Computed values

With PBEsol, we obtain for ordered Si<sub>1.5</sub>Ge<sub>0.5</sub>C (P3m1) (at 20 GPa) a mean atomic volume of 11.6 Å3/atom. Calculations on Al<sub>5</sub>Cu (P-3m1) (-1.5% uniaxial strain along [0001]) with MACE-MPA-0 (machine-learned potential) yield an E<sub>strain</sub> of 0.751 meV per atom and a tension-positive uniaxial stress of -1.050 GPa. With PBE, we obtain for Au<sub>2</sub>Zr (I4/mmm) (on the lattice of TiAu2) a DOS within ~0.2 eV of E<sub>F</sub> of 0.465 states/eV per atom and an average electron speed at the Fermi level of 2.528 10⁵ m/s. Calculations on ordered ZnGa<sub>0.5</sub>Al<sub>1.5</sub>O<sub>4</sub> (R-3m) (on the lattice of Zn2InAl3O8) with WC yield an average electron effective mass of 0.29 m_0. Calculations on Hf3C2 (P63/mmc) (at 8 GPa) with SevenNet-0 (machine-learned potential) yield a mean atomic volume of 14.8 Å3/atom. Calculations on zinc sulfide (P3m1) with PET-OMat-S (machine-learned potential) yield a mean atomic volume of 20.2 Å3/atom. In the lab, ZnS (10-layer polytype, P63mc) shows a volume of 19.76 Å³/atom (diffraction). Calculations on ordered GaTe<sub>0.25</sub>Se<sub>0.75</sub> (P3m1) (-3% biaxial strain in the (0001) plane, other dimensions held) with PBE+D3(BJ) yield a minimum optical phonon frequency ω<sub>min</sub> at the Γ point (imaginary modes negative) of 21.29 cm^-1. With B3LYP, we obtain for CdHgBr2I2 (P-4m2) (+0.5% uniaxial strain along [110]) a calculated VBM–CBM gap of 2.45 eV. Calculations on an isolated sheet of BiSbS<sub>3</sub> with PET-MAD-S 1.6 (machine-learned potential) yield an average in-plane Young's modulus Y<sub>2D</sub> of 52.57 N/m. Calculations on PbSi<sub>5</sub>N<sub>8</sub> (R-3m) (on the lattice of GeSi5N8) with PBE yield an average distance from each atom to its closest neighbor of 1.806 angstrom and an average distance from the Pb site to its 6 nearest neighbors of 2.088 angstrom. With PBEsol, we obtain for Cr<sub>3</sub>Te<sub>2</sub>Se (P-6m2) a calculated VBM–CBM gap of 0.00 eV. Calculations on Al<sub>3</sub>PAsSb (P3m1) with PBEsol yield a mean atomic volume of 24.1 Å3/atom.